Simulation summary

formula, space group, case, functional, remark, result, lab value
Fe2O3, No. 167, "germanium substituting for iron, 1 in every 16 substituted", HSEsol, -, net magnetic moment of the simulation cell (spin only) 70 Bohr magnetons; largest on-site spin moment 4.132 Bohr magnetons, -
Sn2Mo2Se7S, No. 6, -, PET-OMAD-S (machine-learned potential), doubtful: it includes the strain energy of another functional's geometry, ΔH_f -0.28 eV per atom, -
Al2TiSrBa2O9, No. 164, -, MACE-MPA-0 (machine-learned potential), -, V/N 12.2 A^3/atom, -
InRh2U2, No. 127, -, PBEsol+SOC, doubtful, total magnetic moment per atom 0.38 μ_B/atom, -
Al8Ga3La3, No. 71, "tin substituting for gallium (10-fold site), 1 in every 9 substituted", MACE-MPA-0 (machine-learned potential), -, ΔE_sub 0.33 eV, -
MgTeMoO6, No. 18, -, rev-vdW-DF2, -, energy at which optical absorption first reaches 10 per micrometre 3.140 eV; optical reflectivity at a wavelength of 589 nm 18.13 %; refractive index n (λ = 589 nm) 2.483; extinction coefficient k at 589 nm 0.000; refractive index n (λ = 193 nm) 2.453; extinction coefficient k at 193 nm 1.469, -
TiRh7, Fm-3m, -, r2SCAN, -, cell length a 7.617 angstrom, -
WYN3, No. 6, "phosphorus substituting for nitrogen (site 2 of 3), 1 in every 21 substituted", r2SCAN, -, cell length a 3.992 angstrom; b-axis lattice constant 3.654 angstrom; c-axis lattice parameter 5.301 angstrom; mean dopant–nearest-neighbour distance 2.250 angstrom; change in average atomic volume -1.323 %, -
Al2TeS, No. 123, -, HSEsol, -, computed band gap 0.00 eV, -
AlGaPt2Sr2, No. 72, -, PET-OMAD-S (machine-learned potential), -, lowest q = 0 optical phonon frequency ν_opt (minus sign if imaginary) 50.51 1/cm, -
PdRhLaSbAs, No. 129, -, SevenNet-0 (machine-learned potential), -, Voigt–Reuss–Hill shear modulus 22.01 GPa; aggregate Young's modulus Y (VRH) 62.00 GPa; stiffness matrix element C11 142.9 GPa; stiffness matrix element C12 84.13 GPa; stiffness matrix element C13 102.7 GPa; stiffness matrix element C33 158.3 GPa, -
IrRh, Pmmn, "(100) surface, 12.1 Å film", PBEsol, -, E_vac − E_F 4.86 eV, -
AlGa2B2P5, No. 8, -, MS1, -, computed band gap 1.23 eV, -
ZnScY2, No. 99, "(110) face, 4.8 Å thin film", r2SCAN+SOC, doubtful: it includes the strain energy of another functional's geometry, surface energy γ 1.02 J m⁻², -
Cu4I3Cl, No. 215, -, WC, -, computed band gap 0.79 eV, -
wurtzite-stannite HgCu2GeS4, -, -, r2SCAN, -, cell length a 7.704 angstrom; b-axis lattice constant 6.544 angstrom; c-axis lattice parameter 6.315 angstrom, "a = 7.688, b = 6.556, c = 6.314 Å (X-ray powder diffraction, on the paper's own axes)"
BeGeN2, No. 122, -, r2SCAN+SOC, -, hole effective mass m_h* harmonically averaged over directions 0.554 m_e, -
Mo2ZrSiC4, No. 156, -, r2SCAN+rVV10, -, V/N 12.8 A^3/atom, -
Sn5SiC2, No. 6, -, vdW-DF2, doubtful: it includes the strain energy of another functional's geometry, ΔH_f 0.67 eV per atom, -
Al4In3As7, No. 8, "oxygen substituting for arsenic (site 1 of 7), 1 in every 21 substituted", r2SCAN, -, cell length a 7.216 angstrom; b-axis lattice constant 4.088 angstrom; c-axis lattice parameter 23.59 angstrom; change in average atomic volume -1.889 %, -
SnTiS4, No. 164, "neutral sulfur-site vacancy (site 4 of 4), 36-atom simulation cell", PBEsol+DMFT, -, long-time d-shell moment in the paramagnet (maximum over sites) 0.325 Bohr magnetons; maximum instantaneous local moment of a d shell 1.461 Bohr magnetons, -
TaScPb2O6, No. 25, -, HSE06, -, computed max. energy gap near E_F 3.534 eV; computed electronic gap between occupied and empty levels 3.534 eV, -
MoVN2, No. 187, "(11-20) face, 5.6 Å thin film", HSE12s, -, computed band gap 0.00 eV, -
MnCs2Br6, No. 225, "(110) face, 11.2 Å thin film", r2SCAN, -, IP 6.50 eV, -
Zn4Al3, P63/m, "neutral Zn vacancy (next to 3 Al and 9 Zn), 28-atom cell", r2SCAN, -, density of states within about 0.4 eV of the Fermi energy 0.336 states/eV per atom, -
BiFe2Sb3F16, No. 8, -, PBEsol, -, total magnetic moment per atom 0.36 μ_B/atom, -
Ga2NiCa, No. 63, "(110) face, 11.2 Å thin film", SevenNet-l3i5 (machine-learned potential), -, surface energy γ 0.84 J m⁻², -
CuAgAl2S3Te, P1, -, PBEsol, -, B_0 71 GPa, -
Pd3Pb2Te2, Pmmn, "neutral B interstitial, 28-atom cell", r2SCAN+rVV10, -, density of states within about 0.4 eV of the Fermi energy 0.321 states/eV per atom, -
Zr4N, Cmce, "(110) surface, 11.1 Å film", HSE06, -, E_vac − E_F 2.91 eV, -
orthorhombic perovskite ZnGeO3, -, "palladium substituting for zinc, 1 in every 8 substituted", mBEEF, -, net magnetic moment of the simulation cell (spin only) 2 Bohr magnetons; largest on-site spin moment 1.376 Bohr magnetons, -
IrCuIn4, P4/mmm, "neutral Ir vacancy, 24-atom cell, from the pure elements", PET-MAD-S 1.6 (machine-learned potential), -, E_form 1.05 eV, -